According to DFT-LDA, orthorhombic strontium calcium tin oxide SrCaSn$_2$O$_6$ [Pmma, #51] (Pmma atomic arrangement with 67% mixed pairs) has an average volume per atom of 12.6 Å3/atom.
According to DFT-LDA, orthorhombic Cu-Co-Pt-Ni compound CuCoPtNi [Pmmm, #47] (under biaxial strain of -1.5% in the (100) plane) has an average volume per atom of 11.4 Å3/atom.
According to PET-OMat-S+D3(BJ) (machine-learned potential), monoclinic tantalum niobium phosphide TaNb$_3$P$_4$ [C2, #5] (uniaxial strain ε = -1.5% along [100]) has an average volume per atom of 15.5 Å3/atom.
According to PBE+D3(BJ)+SOC, fluorite-type SrF$_2$ (under biaxial strain of -2% in the (110) plane) has an average volume per atom of 15.8 Å3/atom. In experiments on unstrained SrF2 (Fm-3m), the volume is 16.26 Å³/atom (diffraction).
At the r2SCAN meta-GGA level, Sn2SiGe3 [P3m1] (-0.75% biaxial strain in the (0001) plane) shows an average volume per atom of 25.9 Å3/atom.
At the MACE-MPA-0 (machine-learned potential) level, CoPt [Pm-3m] shows an average volume per atom of 13.7 Å3/atom. Experimentally, CoPt (P4/mmm) has a volume of 13.34 Å³/atom (diffraction).
At the SevenNet-l3i5 (machine-learned potential) level, tetragonal ScPb$_2$SbO$_6$ [P4/mmm, #123] (P4/mmm atomic arrangement with 33% mixed pairs) shows an average volume per atom of 13.7 Å3/atom.
At the MACE-MPA-0 (machine-learned potential) level, orthorhombic titanium tantalum germanide TiTaGe$_2$ [Pmm2, #25] (under biaxial strain of -2% in the (100) plane) shows an average volume per atom of 16.3 Å3/atom.
According to DFT-LDA, rutile SnO2 [P42/mnm] (+2% biaxial strain in the (110) plane) has an average volume per atom of 12.1 Å3/atom. Experimentally, unstrained SnO2 (P42/mnm) has a volume of 11.97 Å³/atom (diffraction).
According to SevenNet-l3i5 (machine-learned potential), triclinic bismuth lead phosphide BiPbP$_{12}$ [P$\bar{1}$, #2] (remark: doubtful: it relaxed to a cell whose proportions differ from the given one's by over 8%) has an average volume per atom of 19.3 Å3/atom.
According to PET-MAD-S 1.6 (machine-learned potential), PtSe [Fm-3m] has an average volume per atom of 18.3 Å3/atom.
According to revTPSS, rhombohedral SnSiGe$_2$ [R3m, #160] (uniaxial strain ε = +0.8% along [0001]) has an average volume per atom of 25.2 Å3/atom.
At the DFT (PBEsol) level, wurtzite MgTe [P6$_3$mc, #186] (under biaxial strain of -3.6% in the (0001) plane) shows an average volume per atom of 32.1 Å3/atom. In the lab, unstrained MgTe (P63mc) shows a volume of 33.00 Å³/atom (diffraction).
According to DFT (PBE), orthorhombic tungsten molybdenum silicide W$_3$MoSi$_8$ [Cmmm, #65] (under biaxial strain of -0.5% in the (100) plane) has an average volume per atom of 13.5 Å3/atom.
According to GFN1-xTB (tight binding), trigonal hafnium zirconium selenide HfZr$_3$Se$_8$ [P$\bar{3}$m1, #164] (under biaxial strain of -0.8% in the (0001) plane) (remark: doubtful: it relaxed to a cell whose proportions differ from the given one's by over 8%) has an average volume per atom of 24.5 Å3/atom.
At the DFT (PBEsol) level, tetragonal strontium titanium manganese oxide Sr$_2$TiMnO$_6$ [P4/mmm, #123] (uniaxial strain ε = +1% along [100]) (remark: not the ground state) shows an average volume per atom of 11.5 Å3/atom.
According to vdW-DF, W2Ta2Si3Ge [Pmm2] (remark: doubtful: it relaxed to a cell whose proportions differ from the given one's by over 8%) has an average volume per atom of 16.4 Å3/atom.
At the TPSS level, hexagonal scandium thallium sulfide ScTlS$_2$ [P6$_3$/mmc, #194] (under biaxial strain of +2.4% in the (10$\bar{1}$0) plane) shows an average volume per atom of 23.9 Å3/atom.
According to CHGNet 0.3.0 (machine-learned potential), hexagonal close-packed Pd has an average volume per atom of 15.4 Å3/atom. As measured, Pd (Fm-3m) has a volume of 14.75 Å³/atom (diffraction).
At the DFT (PBEsol) level, orthorhombic Ni-Au-Sn compound NiAuSn$_8$ [C222, #21] (uniaxial strain ε = -1.5% along [010]) shows an average volume per atom of 23.3 Å3/atom.
At the MACE-MPA-0+D3(BJ) (machine-learned potential) level, NaAgCl2 [P4/mmm] shows an average volume per atom of 21.4 Å3/atom.
According to MACE-MPA-0 (machine-learned potential), trigonal Mg$_3$SbBi [P3m1, #156] (under biaxial strain of +0.8% in the (0001) plane) has an average volume per atom of 28.3 Å3/atom.
At the SevenNet-l3i5 (machine-learned potential) level, MnFePd3Ni3 [P-4m2] shows an average volume per atom of 13.1 Å3/atom.
At the rev-vdW-DF2 level, WMo3Se8 [Pmm2] shows an average volume per atom of 20.5 Å3/atom.
According to DFT-LDA, hexagonal Mg-In compound Mg$_5$In [P$\bar{6}$2m, #189] has an average volume per atom of 22.2 Å3/atom.
According to DFT (PBE), tetragonal AlBN$_2$ [P$\bar{4}$m2, #115] has an average volume per atom of 8.2 Å3/atom.
According to GFN1-xTB (tight binding), orthorhombic tin gallium oxide SnGa$_2$O$_4$ [Ama2, #40] (remark: doubtful: it relaxed to a cell whose proportions differ from the given one's by over 8%) has an average volume per atom of 13.1 Å3/atom.
At the MS2 level, cubic ScN shows an average volume per atom of 11.4 Å3/atom. Experimentally, it has a volume of 11.39 Å³/atom (diffraction).
According to DFT (PBE), hexagonal neodymium cobalt carbide Nd$_2$Co$_7$C$_3$ [P6/mmm, #191] has an average volume per atom of 11.6 Å3/atom.
According to DFT (PBEsol), hexagonal Ba-In-Bi compound BaInBi [P6$_3$/mmc, #194] has an average volume per atom of 36.2 Å3/atom.
At the PBE+D3(BJ) level, trigonal TaReS$_2$Te$_2$ [P3m1, #156] shows an average volume per atom of 20.8 Å3/atom.
According to DFT (PBEsol), trigonal Au-Cu-Co-Sn compound AuCuCoSn [P3m1, #156] has an average volume per atom of 16.6 Å3/atom.